formula & space group & system & lab value & functional & volume per atom [Å³/atom] \\
\hline
wurtzite GaAs & P63mc & -1.5% biaxial strain in the (11-20) plane & unstrained GaAs (F-43m): volume 22.59 Å³/atom (diffraction) & bond-order (force field) & 22 \\
3R-WS2 & R3m & - & volume 17.74 Å³/atom (diffraction) & PET-OMat-S+D3(BJ) (machine-learned potential) & 18 \\
Ba2ScBiO6 & Fm-3m & - & - & r²SCAN+rVV10 & 15 \\
PtLiZn & I4mm, #107 & - & - & PET-OMat-S (machine-learned potential) & 14 \\
ordered Zn₀.₄Hg₀.₆Te & I-4m2, #119 & - & - & PET-OMAD-S+D3(BJ) (machine-learned potential) & 31 \\
VZr₂S₆ & P-31m, #162 & - & - & rVV10 & 21 \\
SnSi₆C & P3m1, #156 & - & - & r²SCAN+SOC & 19 \\
Ca₂Au₃ & P-3m1, #164 & - & - & DFT (PBEsol) & 24 \\
ordered NbAs₀.₅P₀.₅ & Pc, #7 & - & - & r2SCAN meta-GGA & 17 \\
ordered GaSe₀.₅S₀.₅ & R3m, #160 & -0.5% uniaxial strain along [1-100] & - & r²SCAN+D3(BJ) & 23 \\
CdZnS2 & P-4m2 & at 1 GPa & - & rVV10+U & 23 \\
ordered Cd₀.₂₅Zn₀.₇₅Se & Pmm2, #25 & - & - & r2SCAN meta-GGA & 24 \\